Computed values

Li6GeWS8 [P-42m, no. 111]
functional: RPBE
remark: doubtful: the smearing may have much effect on the result
theoretical E_gap: 0.00 eV

CoPd [R-3m, no. 166]
functional: r2SCAN meta-GGA
N(E) within ~0.2 eV of E_F: 1.019 states/eV per atom
Fermi velocity averaged over the Fermi surface: 3.880 10⁵ m/s
spin polarization P close to the Fermi level: -74.79 %
max. atomic spin moment m_s: 2.077 μ_B
experiment: Co0.5Pd0.5 (alloy, Fm-3m): ordered moment = 1.97 μB (for Co, magnetic diffuse neutron scattering)

magnesium sulfide [P6_3mc, no. 186]
functional: DFT (PBE)
average volume per atom: 23.1 A^3/atom
experiment: MgS (Fm-3m): volume = 17.61 Å³/atom (diffraction)

TaAl [P-6m2]
functional: LDA (VWN)
theoretical E_gap: 0.00 eV
experiment: TaAl (phase not stated): band gap = 0 eV (metallic, no gap)

VZrTiS6, two-dimensional (2D) nanosheet
functional: HSE03
theoretical E_gap: 0.00 eV

Cs2TlMnF6 [Fm-3m, no. 225]
functional: DFT-LDA
N(E) within ~0.2 eV of E_F: 0.377 states/eV per atom
spin polarization P close to the Fermi level: 100 %
max. atomic spin moment m_s: 3.595 μ_B

Sb8Te9 [R-3m, no. 166]
functional: DFT-LDA
average volume per atom: 31.2 A^3/atom
experiment: volume = 31.85 Å³/atom (293 K, diffraction)

Zr3Te2S [R32], +1.6% biaxial strain in the (0001) plane, other dimensions held
functional: BLYP
wavenumber of the lowest-lying optical phonon at the Brillouin zone centre (negative if imaginary): 90.57 1/cm

InBSbAs [Pmm2, no. 25]
functional: HSEsol
theoretical E_gap: 0.00 eV

anatase titanium dioxide [I4_1/amd, no. 141]
functional: DFT (PBEsol)
total energy with respect to the rutile-type structure: -19.86 meV atom⁻¹

cadmium chloride, two-dimensional (2D) nanosheet
functional: DFT (PBEsol)
in-plane ⟨Y_2D⟩: 27.11 N/m

CdSnF6 [R-3], +4.5% biaxial strain in the (0001) plane, other dimensions held
functional: PET-MAD-S 1.6 (machine-learned potential)
remark: doubtful: it relaxed to a cell whose proportions differ from the given one's by over 8%
energy difference ΔE with respect to the unstrained lattice: 4.701 meV atom⁻¹
average in-plane normal stress (+ tensile, − compressive): 0.895 GPa

GeS, sheet, on the lattice of GeSe
functional: WC
theoretical E_gap: 1.55 eV

α-bismuth triborate [C2, no. 5]
functional: DFT (PBEsol)
theoretical E_gap: 3.87 eV
experiment: band gap = 4.55 eV (single crystal)

ordered HfSe1.5S0.5, two-dimensional (2D) nanosheet, ε = +1.6% along the shortest lattice translation, zero transverse strain
functional: DFT (PBEsol)
CBM effective mass: 0.32 mₑ

scandium aluminate [R-3, no. 148], R3-ordered, unlike-pair fraction 36%
functional: DFT (PBEsol)
energy relative to the R3c ordering: 68.50 meV atom⁻¹

Ta4Nb3C7 [R-3m, no. 166]
functional: DFT (PBE)
N(E) within ~0.4 eV of E_F: 0.332 states/eV per atom

Si2GeO6 [C222, no. 21], (010) biaxial strain, ε_∥ = +2%, ε_⊥ = 0
functional: PBE+D3(BJ)
remark: doubtful
hole effective mass m_h* harmonically averaged over directions: 4.481 mₑ

Na2Cu2TeO6 [C2/m, no. 12]
functional: r2SCAN meta-GGA
heat of formation: -1.28 eV/atom

gallium phosphate [I-4, no. 82]
functional: PBE+D4
total energy with respect to the P3121 structure: 22.96 meV atom⁻¹

ReTe2 [Pa-3]
functional: rev-vdW-DF2
remark: doubtful
N(E) within ~0.4 eV of E_F: 1.024 states/eV per atom
total energy with respect to the R3m structure: 35.93 meV atom⁻¹

FePtNi2 [R-3m, no. 166]
functional: r2SCAN meta-GGA
remark: doubtful: it includes the strain energy of another functional's geometry
heat of formation: -0.03 eV/atom

SrZn2Sb2 [P-3m1, no. 164]
functional: PBEsol+D3(BJ)
N(E) within ~0.2 eV of E_F: 0.038 states/eV per atom

LaMnZn2 [P4/mmm], -3% uniaxial strain along [100], other dimensions held
functional: CHGNet 0.3.0 (machine-learned potential)
energy difference ΔE with respect to the unstrained lattice: 3.882 meV atom⁻¹
stress along the uniaxial loading direction (positive for tension): -2.067 GPa